Simulation summary

Nb1 Se2 Te2 Zr1 (space group C2/m) / rVV10 / V/N 27.0 Å³/atom
coronene (C24H12) / PET-MAD-S 1.6+D3(BJ) (machine-learned potential) (remark: doubtful: it relaxed to a cell whose proportions differ from the given one's by over 8%) / V/N 9.6 Å³/atom; vs expt.: volume 9.85 Å³/atom (diffraction)
C4H16Cl4FeN2 (space group P21/c) / r2SCAN+rVV10 / V/N 11.1 Å³/atom; vs expt.: volume 11.92 Å³/atom (173 K, diffraction)
scheelite-type PWO (space group I41/a), uniaxial strain ε = +0.5% along [001] / SevenNet-l3i5 (machine-learned potential) / V/N 15.8 Å³/atom; vs expt.: unstrained PbWO4 (I41/a): volume 15.04 Å³/atom (290 K, diffraction)
Hg3 S2 Se4 Zn3 (space group Cm) / DFT-PBEsol / V/N 24.4 Å³/atom
Cl6 Cs2 Li1 Mn1 (space group Fm-3m) / TPSS / V/N 26.5 Å³/atom
C5H3Br2N (space group Fmm2) / r2SCAN+D3(BJ) / V/N 14.4 Å³/atom
Ba1 Ge1 Rh1 Sr1 (space group R3m) / DFT-PBEsol / V/N 33.9 Å³/atom
As6 Mo1 Ta2 (space group C222) / PET-OMAD-S (machine-learned potential) (remark: doubtful: it relaxed to a cell whose proportions differ from the given one's by over 8%) / V/N 16.2 Å³/atom
Ga2SeS (space group R3m), -1% biaxial strain in the (0001) plane / r2SCAN+D4 / V/N 22.8 Å³/atom
Al1 Ba2 Zn1 (space group Imm2), biaxially strained by -1.5% in the (100) plane / DFT-PBEsol / V/N 30.0 Å³/atom
Au2 Sn1 Sr1 Zn1 (space group C2) / DFT-PBEsol / V/N 22.7 Å³/atom
Al2 Ru1 Ti1 (space group F-43m), biaxially strained by +2.25% in the (111) plane / DFT-PBEsol / V/N 14.6 Å³/atom
Fe1 Sn4 (space group P4/mcc), biaxially strained by +1% in the (001) plane / DFT-PBEsol / V/N 22.2 Å³/atom
Ga2 In6 N1 (space group Fm-3m) / DFT-HSE06 / V/N 23.0 Å³/atom
Au7 V5 (space group C2/m) / DFT-r2SCAN / V/N 16.3 Å³/atom